Calculated properties

Q: What does PBE+D3(BJ) give for monoclinic niobium platinum telluride (NbPtTe₄) (space group P2/m)?
A: The volume is 25.7 Å³/atom.

Q: What does PBE+D3(BJ) give for TiReS2Se2 (space group Pm) (-2% biaxial strain in the (001) plane)?
A: The longest distance from Ti to its first shell of neighbours is 2.555 Å and the strain normal to the (001) plane is 1.346 %.

Task: estimate the GFN1-xTB (tight binding) result for 3R-niobium(IV) sulfide (remark: doubtful: it relaxed to a cell whose proportions differ from the given one's by over 8%).
Answer: volume 16.0 Å³/atom

Q: What does PW91 give for zinc-blende gallium mononitride (space group F4̄3m) (under biaxial strain of +1.2% in the (110) plane)?
A: The energy relative to the unstrained cell is 4.069 meV/atom and the mean in-plane stress, positive in tension is 4.510 GPa.

Q: What does PBE give for Zr2NbCo (space group I-42m)?
A: The lattice constant a is 10.46 Å and the lattice constant c is 5.399 Å.

Task: estimate the RPBE result for titanium(III) nitride ((110) in-plane biaxial strain of +2%, no out-of-plane cell relaxation).
Answer: density of states within about 0.2 eV of the Fermi level 0.469 states/eV per atom, mean Fermi velocity 6.453 10⁵ m/s, energy relative to the unstrained cell 14.25 meV/atom and mean in-plane stress, positive in tension 11.49 GPa

Task: estimate the PET-MAD-S 1.6 (machine-learned potential) result for rhombohedral SiGe (space group R3̄m) (under biaxial strain of +1% in the (0001) plane) (remark: without LO-TO splitting).
Answer: highest zone-center phonon frequency 465 cm-1
In experiments on Si0.5Ge0.5 (diamond-type random alloy, Fd-3m), the highest zone-centre phonon is 490 cm⁻¹ (film, 300 K, Raman scattering).

Task: estimate the MACE-MPA-0 (machine-learned potential) result for rhombohedral lithium tantalum niobium oxide (Li₂TaNbO₆) (space group R3̄) (+1.5% axial strain in the [112̄0] direction).
Answer: volume 11.1 Å³/atom